{"formula": "HgCd₅S₄Te₂", "sg": "P3m1, trigonal", "xc": "BEEF-vdW", "Hill-averaged shear modulus GH [GPa]": 13.18, "polycrystalline Young's modulus (Hill) [GPa]": 35.73, "second-order elastic constant C11 [GPa]": 59.29, "second-order elastic constant C12 [GPa]": 34.23, "second-order elastic constant C13 [GPa]": 28.95, "second-order elastic constant C33 [GPa]": 67.94}
{"formula": "MnPtPd₂", "sg": "P4/mmm, tetragonal", "xc": "PBEsol", "calculated density [g/cm3]": 13.44, "nearest-neighbor distance averaged over all atoms [Å]": 2.718, "lattice parameter a [Å]": 3.843, "c-axis lattice parameter [Å]": 3.871, "average distance from the Pd site to its 12 nearest neighbors [Å]": 2.724}
{"formula": "VMnAl₂", "sg": "P4/mmm, tetragonal", "case": "+3% biaxial strain in the (001) plane, other dimensions held", "xc": "LDA", "total energy per atom referenced to zero strain [meV per atom]": 25.44, "average in-plane stress (tensile positive) [GPa]": 9.868}
{"formula": "AsAlNSb", "sg": "P3m1, trigonal", "case": "on the lattice of InAlNSb", "xc": "LDA", "remark": "doubtful", "avg. Fermi velocity vF [10⁵ m/s]": 7.255}
{"formula": "Mg₃Cu₃P₄", "sg": "P-43m, cubic", "xc": "LDA", "remark": "doubtful: it includes the strain energy of another functional's geometry", "ΔEf [eV/atom]": -0.1}
{"formula": "Ba₃Mg₂Cu₂Bi₄", "sg": "P-3m1, trigonal", "case": "+2% biaxial strain in the (0001) plane", "xc": "r2SCAN", "remark": "doubtful", "maximum distance from Ba to its first-shell neighbors [Å]": 3.666}
{"formula": "Ti₃Co₅Al₂", "sg": "P4/mmm, tetragonal", "xc": "PBEsol", "ΔEf [eV/atom]": -0.5}
{"formula": "Mo4Cu3Ni3", "sg": "P3m1", "case": "on the lattice of Mo4Ru3Ni3", "xc": "PBEsol", "nearest-neighbor distance averaged over all atoms [Å]": 2.564, "average distance from the Cu site to its 12 nearest neighbors [Å]": 2.641}
{"formula": "HfAuZn₄", "sg": "F-43m, cubic", "xc": "RPA@r2SCAN", "ΔEf [eV/atom]": 0.0}
{"formula": "Be₂Hf", "sg": "P6/mmm, hexagonal", "xc": "r2SCAN", "lowest optical phonon frequency at Γ (imaginary shown as negative) [cm⁻¹]": 376.1}
{"formula": "TaNbW₂C₃", "sg": "R3m, rhombohedral", "xc": "PET-OMat-S (machine-learned potential)", "mean atomic volume [Å^3/atom]": 12}
{"formula": "O", "sg": "P4₂/mnm, tetragonal", "case": "at 4.5 GPa", "xc": "r2SCAN+D3(BJ)", "remark": "doubtful: two programs disagree under rVV10", "mean atomic volume [Å^3/atom]": 13}
{"formula": "ordered MgTiIrIn₀.₅Al₀.₅", "sg": "P-4m2, tetragonal", "xc": "HSEsol", "theoretical VBM–CBM gap [eV]": 1.2}
{"formula": "RbCrTeO₆", "sg": "P312, trigonal", "case": "at 10 GPa", "xc": "M06-2X", "largest atomic spin magnetic moment [μB]": 1.390}
{"formula": "Nb6V", "sg": "C2/m", "xc": "r2SCAN", "calculated density [g/cm3]": 8.312, "nearest-neighbor distance averaged over all atoms [Å]": 2.785, "lattice parameter a [Å]": 10.29, "cell length b [Å]": 3.263, "c-axis lattice parameter [Å]": 7.326, "angle β between the conventional lattice vectors a and c [deg]": 98.75}
{"formula": "monoclinic CdSiO₃", "lab value": "band gap 5.1 eV (powder, 10 K, synchrotron UV-VUV luminescence excitation edge)", "xc": "r2SCAN", "theoretical minimum direct band gap [eV]": 3.369}